Simulation summary

Zr<sub>2</sub>Ti<sub>2</sub>MoC<sub>4</sub> in #8, ε<sub>biax</sub> = -1.5% in the (001) plane by r2SCAN meta-GGA → lattice parameter along the a axis 9.776 angstrom, b-axis lattice constant 4.516 angstrom, c 6.977 angstrom, crystallographic density D<sub>x</sub> 6.350 g/cm3, average nearest-neighbor distance 2.116 angstrom, distance from carbon to the closest atom in its first coordination shell 2.045 angstrom
Fe<sub>3</sub>Pt<sub>2</sub>Ni in #12, at a pressure of 3 GPa by DFT (PBEsol) → lattice parameter along the a axis 12.83 angstrom, b-axis lattice constant 2.629 angstrom, c 4.484 angstrom, crystallographic density D<sub>x</sub> 13.60 g/cm3, average nearest-neighbor distance 2.529 angstrom, distance from nickel to the closest atom in its first coordination shell 2.534 angstrom
β-Li<sub>3</sub>PO<sub>4</sub>, uniaxially strained by -2% along [100] by DFT (PBEsol) → lattice parameter along the a axis 5.975 angstrom, b-axis lattice constant 5.266 angstrom, c 4.863 angstrom, crystallographic density D<sub>x</sub> 2.513 g/cm3, average nearest-neighbor distance 1.690 angstrom, distance from phosphorus to the closest atom in its first coordination shell 1.550 angstrom; vs expt.: Li3PO4 (Pmn21): a = 6.13, c = 4.87 Å (powder X-ray diffraction, on the paper's own axes); unstrained Li3PO4 (lithiophosphate, Pmn21): density = 2.48 g/cm³ (X-ray)
TlAlPo<sub>2</sub> in #140, ε<sub>biax</sub> = +3% in the (001) plane by HSE06 hybrid DFT → lattice parameter along the a axis 9.054 angstrom, c 6.892 angstrom, crystallographic density D<sub>x</sub> 7.634 g/cm3, average nearest-neighbor distance 2.920 angstrom, distance from thallium to the closest atom in its first coordination shell 3.446 angstrom, longest Tl–neighbour distance in the first coordination sphere 3.788 angstrom